formula; symmetry; case; theory; mean atomic volume [Å³ per atom]; measured
Cd2Pb2AsP2Sb; C2; -; DFT (PBEsol); 29.3; -
Nb4InGaC2; P-6m2; -; BEEF-vdW; 15.3; -
Y2RuNi3; No. 166; -; vdW-DF-C09; 15.3; -
CdSiP2; No. 122; biaxially strained by -1% in the (001) plane; r2SCAN meta-GGA; 21.0; -
ZnGa2STeSe2; P1; -; DFT (PBEsol); 24.3; -
KRbCdSnCl6; No. 146; -; DFT-LDA; 28.0; -
LiNbO3-type MgTiO3; -; biaxially strained by +1% in the (10-10) plane; r2SCAN meta-GGA; 10.3; unstrained MgTiO3 (R-3): volume 10.26 Å³/atom (diffraction)
ordered Sn0.5Si0.5O2; No. 47; -; MACE-MPA-0+D3(BJ) (machine-learned potential); 10.3; -
Ti2Pt2GeSi; No. 115; biaxially strained by +1.2% in the (001) plane; TPSS; 17.3; -
NiPt; No. 12; -; EAM (force field); 12.7; -
cubic perovskite RbMgCl3; -; -; rev-vdW-DF2; 25.5; RbMgCl3 (P63/mmc): volume 25.54 Å³/atom (diffraction)
TaIrPdNi; No. 119; -; DFT (PBEsol); 14.0; -
HfGeSe4; No. 88; +2.4% [100] uniaxial strain; SevenNet-0 (machine-learned potential); 23.3; -
Al7N2P4As; R3m; -; r2SCAN meta-GGA; 17.7; -
Sc2SnSe5; No. 2; -; optB88-vdW; 26.5; -
Cd4MgSeTe4; No. 119; -; r2SCAN+rVV10+SOC; 33.0; -